Computed values

With MS2, we obtain for tetragonal CuAgI$_2$ in P$\bar{4}$m2, no. 115 a volume of 30.5 Å³ per atom.

With PET-MAD-S 1.6+D3(BJ) (machine-learned potential), we obtain for monoclinic ZnV$_2$O$_6$ (zinc metavanadate) in C2, no. 5 (under 5 GPa pressure) a volume of 10.3 Å³ per atom. As measured, ZnV2O6 (C2) at ambient pressure has a volume of 11.07 Å³/atom (diffraction).

With GGA-PBEsol, we obtain for tetragonal NbNO$_5$ in P4/nmm, no. 129 a volume of 10.6 Å³ per atom.

With GGA-PBEsol, we obtain for orthorhombic Pd$_3$Au$_3$Sn$_2$ in Pmm2, no. 25 (ε$_{biax}$ = -1.6% in the (001) plane) a volume of 17.0 Å³ per atom.

Calculations on orthorhombic IrCu$_2$Al$_3$ in Cmmm, no. 65 (ε$_{biax}$ = +2.4% in the (001) plane) with r²SCAN yield a volume of 13.4 Å³ per atom.

With GGA-PBEsol, we obtain for trigonal As$_3$Se$_2$S in P$\bar{3}$m1, no. 164 a volume of 20.0 Å³ per atom.

Calculations on rhombohedral Hg$_2$BiCl in R3m, no. 160 (under 1 GPa pressure) with PET-OMat-S (machine-learned potential) yield a volume of 36.9 Å³ per atom.

Calculations on tetragonal Na$_2$Li$_3$F$_5$ in I4/mmm, no. 139 (ε$_{biax}$ = +3% in the (001) plane) with PET-MAD-S 1.6 (machine-learned potential) yield a volume of 10.4 Å³ per atom.

With PET-OMat-S+D3(BJ) (machine-learned potential), we obtain for trigonal Ga$_4$Se$_3$S in P3m1, no. 156 (ε$_{biax}$ = +1% in the (0001) plane) a volume of 24.0 Å³ per atom.

With MACE-MPA-0 (machine-learned potential), we obtain for BiVO4 in P4/nbm (+2.4% uniaxial strain along [100]) a volume of 13.2 Å³ per atom. As measured, unstrained BiVO4 (Pbcn) has a volume of 13.46 Å³/atom (diffraction).

With PBE+U, we obtain for monoclinic YFe$_2$O$_4$ in C2, no. 5 a volume of 13.0 Å³ per atom.

Calculations on tetragonal Sc$_3$InGaN$_5$ in I4mm, no. 107 (uniaxial strain ∥ [001]: +0.5%) with SevenNet-0 (machine-learned potential) yield a volume of 11.5 Å³ per atom.

Calculations on tetragonal CaSrO$_4$ in I422, no. 97 (uniaxial strain ∥ [001]: +3%) with vdW-DF2 yield a volume of 14.0 Å³ per atom.

With SevenNet-l3i5 (machine-learned potential), we obtain for orthorhombic Na$_3$Sb (trisodium antimonide) in Pmm2, no. 25 a volume of 28.5 Å³ per atom. Experiment gives Na3Sb (P63/mmc) a volume of 29.48 Å³/atom (diffraction).

With PBE+U, we obtain for orthorhombic K$_3$NiCrO$_4$ in Cmcm, no. 63 a volume of 17.4 Å³ per atom.

Calculations on hexagonal HfTiN$_2$ in P$\bar{6}$m2, no. 187 (ε$_{biax}$ = -1% in the (10$\bar{1}$0) plane) with CHGNet 0.3.0 (machine-learned potential) yield a volume of 10.9 Å³ per atom.